Task: estimate the HSE06@PBE result for Ge3Si3N8 (P31c, No. 159).
Answer: calculated largest energy gap near the Fermi level 5.122 eV and calculated HOMO-LUMO gap 5.122 eV

Task: estimate the HSE06@PBE result for a neutral Se-on-Cd antisite in zinc-blende CdSe (F-43m) (32-atom cell).
Answer: calculated largest energy gap near the Fermi level 1.220 eV and calculated HOMO-LUMO gap 1.220 eV
When undoped CdSe (zincblende, F-43m) is measured, the band gap is 1.7 eV (300 K).

Q: What does LDA+U give for Zn2Co3O8 (P6_3mc, No. 186)?
A: The calculated largest energy gap near the Fermi level is 0.618 eV and the calculated HOMO-LUMO gap is 0.618 eV.

Q: What does DFT-PBEsol give for a Sb-for-Si substitution (site 4 of 4) in Zr3Si5C8 (P-4, No. 81) (on 1 of 10 sublattice sites)?
A: The calculated largest energy gap near the Fermi level is 0.303 eV and the calculated HOMO-LUMO gap is 0.000 eV.

Task: estimate the PBE+D3 result for a neutral Mg interstitial in MgZn3O4 (P3m1) (32-atom cell).
Answer: calculated largest energy gap near the Fermi level 1.010 eV and calculated HOMO-LUMO gap 0.000 eV
In experiments on MgZn3O4 (alloy, P63mc), the band gap is 3.83 eV (film, optical absorption).

Q: What does HSE06@PBE give for Ta2YLaO8 (C2, No. 5)?
A: The calculated largest energy gap near the Fermi level is 5.979 eV and the calculated HOMO-LUMO gap is 5.979 eV.

Q: What does GFN1-xTB (tight binding) give for SnSi4C5 (P3m1, No. 156)?
A: The calculated largest energy gap near the Fermi level is 1.965 eV and the calculated HOMO-LUMO gap is 1.965 eV.

Task: estimate the DFT-PBE result for a neutral vacancy on the Te sublattice (next to 2 Mg and 2 Zn) in Zn2CdMgTe4 (P-4m2, No. 115) (periodic cell with 32 atoms).
Answer: calculated largest energy gap near the Fermi level 1.324 eV and calculated HOMO-LUMO gap 1.324 eV

Q: What does DFT-PBE give for a Ta-for-Ti substitution in PtTiSi (I-4m2, No. 119) (ε_biaxial = -0.8%, strain plane (001) in the ordered-cell basis, Ta doping level 25%)?
A: The calculated largest energy gap near the Fermi level is 0.928 eV and the calculated HOMO-LUMO gap is 0.000 eV.

Task: estimate the DFT-r2SCAN result for Ge4S2SeTe (Pm, No. 6).
Answer: calculated largest energy gap near the Fermi level 0.848 eV and calculated HOMO-LUMO gap 0.848 eV

Q: What does DFT-PBE give for a neutral Ge antisite on the Sn site (site 1 of 2) in Sn2GeSiO8 (Pmmm, No. 47) (periodic cell with 24 atoms)?
A: The calculated largest energy gap near the Fermi level is 0.766 eV and the calculated HOMO-LUMO gap is 0.766 eV.

Q: What does DFT-PBE give for Al2PAs (Pm)?
A: The calculated largest energy gap near the Fermi level is 1.335 eV and the calculated HOMO-LUMO gap is 1.335 eV.

Q: What does HSE06@PBE give for a neutral vacancy on the Mo sublattice in a sheet of MoS2 (+1.5% in-plane biaxial strain, 36-atom supercell) (remark: doubtful)?
A: The calculated largest energy gap near the Fermi level is 0.833 eV.

Task: estimate the HSE06@PBE result for a neutral O vacancy (next to 3 Mg and 1 Zn) in MgCdZn2O4 (P3m1) (32-atom cell).
Answer: calculated largest energy gap near the Fermi level 1.118 eV and calculated HOMO-LUMO gap 1.118 eV

Q: What does DFT-PBEsol give for AlGa2P3 (P3m1, No. 156)?
A: The calculated largest energy gap near the Fermi level is 1.335 eV and the calculated HOMO-LUMO gap is 1.335 eV.

Q: What does PBE0 give for N substituting for O (next to 4 Mg and 2 Zn) in Mg5ZnO6 (C2/m) (1 in 12)?
A: The calculated largest energy gap near the Fermi level is 3.102 eV, the calculated HOMO-LUMO gap is 0.000 eV, the total magnetization of the cell is 1 Bohr magnetons and the maximum spin magnetic moment on a single atom is 0.491 Bohr magnetons.